DFT results

We ran DFT-r2SCAN on BaV₂O₅(SeO₃) in Pnma and found that its ΔEf is -2.33 eV/atom. We ran DFT-r2SCAN on hydroxyl topaz (Al₂SiO₄(OH)₂) in Pnma and found that its ΔEf is -2.62 eV/atom. We ran r2SCAN, corrected for spin-orbit coupling on Heusler Ni2MnSn in Fm-3m and found that its ΔEf is -0.24 eV/atom. In the lab, it shows a formation enthalpy of -118.8 kJ/mol (298 K, direct reaction calorimetry). We ran HSE06+D3 on Tl2SeO4 in Pnma (remark: D3 may have made this false) and found that its ΔEf is -0.89 eV/atom. As measured, it has a formation enthalpy of -151 kcal/mol, or -0.935 eV/atom (298 K). We ran DFT-PBE on indium(III) chloride in C2/m and found that its ΔEf is -1.15 eV/atom. As measured, it has a formation enthalpy of -128.4 kcal/mol (298 K). We ran HSE06, corrected for spin-orbit coupling on C14 YOs2 in P63/mmc and found that its ΔEf is -0.30 eV/atom. As measured, it has a formation enthalpy of -0.257 eV/atom (powder, direct synthesis calorimetry at 1473 K). When zircon-type ZrSiO₄ is calculated with PBE+D3, the ΔEf is -3.19 eV/atom. Experiment gives it a formation enthalpy of -2033.4 kJ/mol (zircon, 298 K). We ran revPBE+D3 on copper metaborate in I4̄2d and found that its ΔEf is -1.76 eV/atom. We ran DFT-PBEsol on B2 LaAg and found that its ΔEf is -0.23 eV/atom. When ceria (cerium dioxide) is calculated with PBE0, the ΔEf is -3.50 eV/atom. In the lab, it shows a formation enthalpy of -1088.7 kJ/mol, or -3.7612 eV/atom (298 K). When cubic niobium monocarbide is calculated with vdW-DF-cx, the ΔEf is -0.66 eV/atom. In the lab, NbC (Fm-3m) shows a formation enthalpy of -140.6 kJ/mol (face-centred cubic). We ran HSE06+D3 on the W-Al compound WAl₄ in Cm and found that its ΔEf is -0.18 eV/atom. When the Ce-Pt compound CePt in Cmcm is calculated with DFT-r2SCAN, the ΔEf is -1.21 eV/atom. As measured, it has a formation enthalpy of -207.6 kJ/mol (298 K, high temperature calorimetry). We ran revPBE on lanthanum tritelluride in Cmcm (remark: it relaxed far from the starting structure) and found that its ΔEf is -1.07 eV/atom. We ran DFT-HSE06 on cerium orthovanadate in I4₁/amd and found that its ΔEf is -3.16 eV/atom. When B2 GdRh is calculated with BEEF-vdW, the ΔEf is -0.81 eV/atom. In the lab, it shows a formation enthalpy of -140 kJ/mol, or -0.75 eV/atom (298 K, high temperature calorimetry). We ran LAK on η-AuSn₄ in Ccce and found that its ΔEf is 0.19 eV/atom. Measurements on AuSn4 (Aea2) find a formation enthalpy of -39.5 kJ/mol (by solution calorimetry). When lithium tetrahydroborate in Pnma is calculated with vdW-DF3-opt2, the ΔEf is -0.35 eV/atom. Experimentally, it has a formation enthalpy of -191 kJ/mol, or -0.33 eV/atom (orthorhombic). We ran HSE06+D3 on Ag₂VI₃O₁₁ in Pbca and found that its ΔEf is -0.63 eV/atom. When CdI2-type magnesium iodide is calculated with optB88-vdW, the ΔEf is -1.12 eV/atom. In the lab, MgI2 (P-3m1) shows a formation enthalpy of -364.1 kJ/mol, or -1.258 eV/atom (quoted from a thermochemical compilation). When tetragonal barium acetylide in I4/mmm is calculated with vdW-DF2, the ΔEf is -0.29 eV/atom. In experiments on it, the formation enthalpy is -74.9 kJ/mol (298.15 K). We ran r2SCAN0 on chalcopyrite AIS and found that its ΔEf is -0.67 eV/atom. When lead tetraborate in Pmn2₁ is calculated with PET-OMat (a learned potential that was trained on PBE), at its own relaxed structure and not DFT's, the ΔEf is -2.24 eV/atom. In experiments on it, the formation enthalpy is -2858 kJ/mol (298 K). When cubic Laves phase HoPt₂ is calculated with revPBE, the ΔEf is -1.09 eV/atom.